Computed values

| Formula | Symmetry | Case | experimental value | Method | Remark | Result |
|---|---|---|---|---|---|---|
| CoSn2 | I4/mcm, no. 140 | -2.25% uniaxial strain along [001] | - | vdW-DF3-opt2 | - | D(E) averaged from about 0.2 eV below to about 0.2 eV above EF 0.472 states/eV per atom |
| K2RuF6 | P-3m1 | - | - | HSE12s | - | magnetic moment 0.22 μB per atom |
| ordered Bi2S0.5Se1.5Te | R3m, no. 160 | - | - | PET-OMAD-S+D3(BJ) (machine-learned potential) | - | GH 21.97 GPa; VRH Young's modulus 56.88 GPa; second-order elastic constant C11 78.80 GPa; second-order elastic constant C12 27.75 GPa; second-order elastic constant C13 36.04 GPa; second-order elastic constant C33 59.58 GPa |
| ErTiSi | P4/nmm, no. 129 | +2.4% biaxial strain in the (110) plane, other dimensions held | - | GGA-PBEsol | doubtful: the cells may be in different spin or electronic states, so their differences needn't come from the stated change | magnetic moment 0.93 μB per atom |
| WRu6Ti5 | Cmmm, no. 65 | on the lattice of WRu6Al5 | - | optB86b-vdW | - | D(E) averaged from about 0.4 eV below to about 0.4 eV above EF 0.677 states/eV per atom |
| Ag3AlGa2S6 | P31m, no. 157 | P31m order with 33% unlike pairs | - | HSE06 hybrid DFT | - | D_calc 5.042 g/cc; average nearest-neighbor distance 2.429 angstrom; cell length a 6.155 angstrom; lattice constant c 13.70 angstrom |
| Ne | Fm-3m | at 4 GPa | Ne (fcc, Fm-3m) at ambient pressure: bulk modulus 1.1 GPa | HSE06+D3 | - | K0 23 GPa |
| C54 TiSi2 | Fddd | +0.75% shear strain between [100] and [001] | unstrained TiSi2 (face-centred orthorhombic, Fddd): band gap 0 eV (a metal, no gap) | HSE06 hybrid DFT | - | computed bandgap energy 0.00 eV |
| MgSiO3 post-perovskite | Cmcm | -2% biaxial strain in the (001) plane | unstrained MgSiO3 (clinoenstatite, P21/c): refractive index 1.654 (at 589 nm) | GGA-PBEsol | - | reflectivity at 589 nm 8.968 %; n at 589 nm 1.855; k (589 nm) 0.000; n at 193 nm 2.099; k (193 nm) 0.109 |
| Ba2Al2O5 | P4/mmm, no. 123 | - | - | HSE06 hybrid DFT | - | volume per atom 13.2 Å^3/atom |
| Sc4As2PSe | P4/mmm, no. 123 | - | - | MS-PBEl | - | formation energy -1.55 eV/atom |
| Mn3AlTe6 | Pm | at 3 GPa | - | HSE06 hybrid DFT | - | computed bandgap energy 0.00 eV |
| NaCl-type YTe | - | - | volume 28.57 Å³/atom (diffraction) | GGA-PBEsol | - | volume per atom 28.1 Å^3/atom |
| Hf2VC2N | Imm2 | on the lattice of Hf2NbC2N | - | r2SCAN meta-GGA | - | D(E) averaged from about 0.2 eV below to about 0.2 eV above EF 0.432 states/eV per atom |
| Pt4Cu3 | R3 | - | - | GGA-PBEsol | - | D(E) averaged from about 0.2 eV below to about 0.2 eV above EF 0.800 states/eV per atom |
| AgNbWO6 | P-421m, no. 113 | - | - | HSE06 hybrid DFT | - | D_calc 6.873 g/cc; average nearest-neighbor distance 1.908 angstrom; cell length a 4.722 angstrom; lattice constant c 10.42 angstrom; average distance from the Ag site to its 6 nearest neighbors 2.569 angstrom |
| TlAlPAs | I41md, no. 109 | - | - | MS2 | doubtful: it includes the strain energy of another functional's geometry | formation energy 0.00 eV/atom |
| Co5AlCu | I4mm | - | - | PET-OMat-S (machine-learned potential) | - | formation energy -0.04 eV/atom |
| Fe3Co | Immm, no. 71 | - | - | BEEF-vdW | - | D(E) averaged from about 0.2 eV below to about 0.2 eV above EF 0.468 states/eV per atom; mean Fermi velocity ⟨vF⟩ 4.709 10⁵ m/s; spin polarization P close to the Fermi level -30.51 %; largest local magnetic moment (spin contribution) 2.646 μB |
| Sc4PtNi2Ga | R-3m, no. 166 | - | - | vdW-DF-cx | - | volume per atom 16.7 Å^3/atom |
| Sn3CGe2 | P-4m2, no. 115 | -0.75% uniaxial strain along [001] | - | r2SCAN meta-GGA | - | D(E) averaged from about 0.4 eV below to about 0.4 eV above EF 0.121 states/eV per atom; elastic strain energy 0.326 meV atom⁻¹; σ (uniaxial, tension positive) -0.594 GPa |
| Al7P6Sb | Cm, no. 8 | +1.5% uniaxial strain along [010] | - | BEEF-vdW | - | electron effective mass 0.36 m_0 |
| LiPt3 | Pm-3m, no. 221 | on the lattice of ErPt3 | - | r2SCAN meta-GGA | doubtful | D(E) averaged from about 0.2 eV below to about 0.2 eV above EF 0.759 states/eV per atom; mean Fermi velocity ⟨vF⟩ 4.152 10⁵ m/s |
| VTa5C6 | C2/m, no. 12 | - | - | PET-MAD-S 1.6 (machine-learned potential) | without LO-TO splitting | highest optical phonon frequency at Γ 675 1/cm |
| Cd3AsCl3 | Pm, no. 6 | - | - | r2SCAN meta-GGA | - | Debye characteristic temperature from elastic data 133.3 K |
| Ga2Se2Te | I41md, no. 109 | +0.5% biaxial strain in the (100) plane | - | MACE-MPA-0 (machine-learned potential) | - | elastic strain energy 0.252 meV atom⁻¹; average in-plane stress (tensile positive) 0.268 GPa |
| LiFeBr2I2 | C2, no. 5 | +1.5% biaxial strain in the (001) plane | - | r2SCAN meta-GGA | doubtful | hole effective mass (harmonic mean over directions) 2.006 m_0 |
| KBi2NbS6 | C2/m, no. 12 | - | - | GGA-PBEsol | - | volume per atom 25.4 Å^3/atom |
| NbIr3 | Pm-3m, no. 221 | - | - | r2SCAN meta-GGA | - | D(E) averaged from about 0.2 eV below to about 0.2 eV above EF 0.346 states/eV per atom; mean Fermi velocity ⟨vF⟩ 6.575 10⁵ m/s; GH 218.9 GPa; VRH Young's modulus 540.2 GPa; second-order elastic constant C11 559.5 GPa; second-order elastic constant C12 228.0 GPa |
| CrV3 | P4/nmm | - | - | AM05 | - | D(E) averaged from about 0.2 eV below to about 0.2 eV above EF 1.301 states/eV per atom |
| BaPtSi3 | I4mm, no. 107 | - | - | r2SCAN meta-GGA | - | wavenumber of the lowest-lying optical phonon at the Brillouin zone centre (negative if imaginary) 117.6 1/cm |
| CaVCrB6 | Imm2, no. 44 | -0.8% biaxial strain in the (001) plane | - | PET-OMAD-S (machine-learned potential) | - | elastic strain energy 1.478 meV atom⁻¹; average in-plane stress (tensile positive) -3.230 GPa |